DFT results

We ran r2SCAN0 on GdAgGe (P6̄2m) (remark: in its own antiferromagnetic order) and found that its magnetization M is 0.00 Bohr magnetons per atom.
We ran SCAN on HoVO4 (I41/amd) and found that its c33 is 329 GPa, its c44 is 48.8 GPa and its c66 is 18.9 GPa. When it is measured, the C33 is 310.5 GPa, the C44 is 48.5 GPa and the C66 is 16.07 GPa.